Simulation summary

formula & space group & case & functional & remark & result & experimental value \\
\hline
Li2MoF6 & P312, trigonal & -1.5% equibiaxial strain in (0001) & DFT-r2SCAN & - & highest spin moment of any atom 1.704 Bohr magnetons; energy difference ΔE with respect to the unstrained lattice -13.96 meV atom⁻¹; average in-plane stress (tensile positive) -1.257 GPa & - \\
MoAu3 & R-3m, rhombohedral & - & MACE-MPA-0 (machine-learned potential) & - & bulk modulus 150 GPa & - \\
C4H12I4N2 & P-1, triclinic & at a pressure of 4 GPa & DFT-r2SCAN & - & static dielectric constant 10 & - \\
Ca2Nb2O7 & C2/m & - & DFT-PBEsol & - & mean atomic volume 16 A^3/atom & Ca2Nb2O7 (Pna21): volume = 12.72 Å³/atom (diffraction) \\
PbBPO5 & P3121 & at 1.5 GPa & PET-MAD-S 1.6 (machine-learned potential) & - & mean atomic volume 12 A^3/atom & PbBPO5 (P3121) at ambient pressure: volume = 11.55 Å³/atom (diffraction) \\
Zn2In3MnS8 & R-3m, rhombohedral & - & DFT (LDA) & doubtful & mean atomic volume 19 A^3/atom & - \\
Nb5Cu & P4/mmm, tetragonal & - & DFT-HSE06 & - & lowest optical phonon frequency at Γ (imaginary shown as negative) 75.41 1/cm & - \\
Co4PdCu & Cm, monoclinic & - & DFT-PBEsol & - & magnetization M 1.2 μB per atom & - \\
V2MoO8 & Cmm2, orthorhombic & - & DFT-PBEsol & doubtful: two programs disagree under PBEsol & R(589 nm) 28.55 %; n at 589 nm 3.274; extinction coefficient at 193 nm 1.651 & - \\
CuO2F & C2221, orthorhombic & - & DFT-PBEsol & - & formation energy -0.7 eV per atom & - \\
MgCoIrSn & F-43m, cubic & +1.5% equibiaxial strain in (110) & WC & - & magnetization M 0.1 μB per atom & - \\
Y3RhAgPdGa3 & P-6, hexagonal & uniaxial strain ∥ [11-20]: -1.5% & CHGNet 0.3.0 (machine-learned potential) & - & energy difference ΔE with respect to the unstrained lattice 0.229 meV atom⁻¹; σ_uniaxial (tensile > 0) -0.212 GPa & - \\